DFT results

Crystal & Symmetry & System & Theory & Remark & Result & measured \\
\hline
Ni2PdSn4 & C2/m & - & r²SCAN & doubtful: the k-mesh, or the interpolation on it, may be too coarse & unit-cell edge length a 7.201 Å; unit cell dimension b 4.149 Å & - \\
hexagonal Ba$_{2}$Cu$_{6}$P$_{3}$(10$\bar{1}$0) surface & #189 & 13.3 Å film & HSE & doubtful: it includes the strain energy of another functional's geometry & surface energy σ 0.6 J/m^2 & - \\
Ti4AlN3 & P63/mmc & Ca substituting for Ti (3-fold site), 3.12% Ca & MS1 & - & calculated HOMO-LUMO gap 0.000 eV & - \\
hexagonal HfOsAs(10$\bar{1}$0) surface & #189 & 11.3 Å film & r²SCAN & doubtful: the cells may differ in a second way, such as a distortion that only some of them made, so their differences needn't come from the stated change & surface energy σ 2.1 J/m^2 & - \\
RuNi3Si8 & Fmmm & In substituting for Si, 1 in 16 & GGA-PBEsol & - & electronic density of states near the Fermi level (within about 0.4 eV) 0.266 states/eV per atom & - \\
cubic TiCoNiZn(110) surface & #216 & 4.1 Å film & r²SCAN & - & electronic density of states near the Fermi level (within about 0.2 eV) 0.650 states/eV per atom & - \\
Zr5P2Se4 & C2/m & neutral P-on-Zr antisite (site 3 of 3), 33-atom cell & rev-vdW-DF2 & - & electronic density of states near the Fermi level (within about 0.4 eV) 0.351 states/eV per atom & - \\
rhombohedral RhTe$_{6}$I$_{3}$ & #167 & - & HSE & - & calculated largest eigenvalue gap in the neighborhood of the Fermi level 1.523 eV; calculated HOMO-LUMO gap 1.523 eV & - \\
HfTi2Se6 & P-31c & - & HSE06+D3(BJ) & doubtful: it includes the strain energy of another functional's geometry & formation energy -1.3 eV/atom & - \\
orthorhombic Rb$_{2}$Zn$_{3}$S$_{4}$ & #72 & Te$_{S}$, 1 in 16 & r2SCAN+D3(BJ) & - & ΔE$_{sub}$ 1.2 eV & - \\
trigonal Se & #152 & Mn$_{Se}$, 11.1% Mn & GW (G0W0@r2SCAN) & doubtful & calculated largest eigenvalue gap in the neighborhood of the Fermi level 0.632 eV; calculated HOMO-LUMO gap 0.632 eV & undoped Se (P3121): band gap 1.85 eV \\
orthorhombic NiB(001) surface & #62 & 11.8 Å film & BEEF-vdW & - & electron work function 5.0 eV & - \\
orthorhombic AuAl(010) surface & #62 & 8.8 Å film & r²SCAN & - & surface energy σ 1.2 J/m^2 & - \\
rhombohedral Sc$_{4}$Ag$_{2}$ZnGa(11$\bar{2}$0) surface & #166 & 11.8 Å film & HSE & doubtful: it includes the strain energy of another functional's geometry & surface energy σ 1.3 J/m^2 & - \\
tetragonal Ti$_{5}$Mn$_{4}$Fe(101) surface & #123 & 5.8 Å film & GGA-PBEsol & doubtful & electronic density of states near the Fermi level (within about 0.2 eV) 0.830 states/eV per atom; spin polarization ratio near the Fermi energy -4.29 %; maximum spin magnetic moment on a single atom 3.510 μ_B & - \\
monoclinic Cs$_{2}$Rb$_{2}$AgAuP$_{2}$ & #5 & - & WC+SOC & - & harmonic average of the effective mass of holes over crystal directions 1.690 mₑ & - \\
Nb & - & (111)-oriented film, about 11 Å thick, with W for the outermost Nb & HSE & - & calculated electronic band gap 0.0 eV & - \\
hexagonal IrCo$_{2}$(11$\bar{2}$0) surface & #187 & 6.5 Å film & r²SCAN & not the ground state & net spin moment 1.6 μ_B/atom & - \\
tetragonal MgHf$_{2}$Ir$_{3}$(101) surface & #123 & 9.0 Å film & GGA-PBEsol & - & electron work function 3.8 eV & - \\
SrMg2PtGe & I4mm & neutral Sr vacancy, 25-atom cell & GGA-PBEsol & - & electronic density of states near the Fermi level (within about 0.4 eV) 0.497 states/eV per atom & - \\
triclinic KInAs & #2 & - & HSE & - & calculated electronic band gap 0.8 eV & - \\
tetragonal ordered RuGe$_{0.5}$Sn$_{0.5}$(110) surface & #123 & 6.5 Å film & GGA-PBEsol & - & calculated electronic band gap 0.0 eV & - \\
rock salt GaTe & #225 & Si$_{Ga}$, 1 in 27 & HSE & - & ΔE$_{sub}$ 1.1 eV & - \\
tetragonal CuAl$_{2}$Ru$_{2}$ & #83 & - & r²SCAN & - & volume per atom 13 A^3/atom & - \\
Sc5Te3 & P63/mcm & Ti substituting for Sc (5-fold site), 1 in 20 & r²SCAN & - & electronic density of states near the Fermi level (within about 0.4 eV) 0.829 states/eV per atom & - \\
hexagonal KCuTe(11$\bar{2}$0) surface & #194 & 11.0 Å film & DFT-LDA & doubtful: it includes the strain energy of another functional's geometry & surface energy σ 0.5 J/m^2 & - \\
Zr4NbC5 & I4/mmm & - & GGA-PBEsol & - & B$_{0}$ 252 GPa & - \\
trigonal Y$_{2}$Ge & #157 & V$_{Ge}$ (q = 0) (site 1 of 2), 27-atom cell, Y-rich & HSE & doubtful: it includes the strain energy of another functional's geometry & defect formation energy 1.4 eV & - \\
orthorhombic Ca$_{3}$VN$_{3}$(001) surface & #63 & 12.5 Å film & GGA-PBEsol & - & IP 2.9 eV & - \\
hexagonal SrAu$_{3}$Ag$_{2}$ & #191 & V$_{Au}$ (q = 0), 36-atom cell, from the pure elements & SOGGA & doubtful & defect formation energy 1.2 eV & - \\
tetragonal FrCs$_{2}$NbO$_{4}$ & #121 & - & GGA-PBEsol & - & volume per atom 25 A^3/atom & - \\
monoclinic Na$_{3}$InP$_{2}$O$_{8}$ & #12 & N$_{O}$ (site 3 of 3), 1 in 24 & GGA-PBEsol & doubtful & calculated largest eigenvalue gap in the neighborhood of the Fermi level 2.639 eV & - \\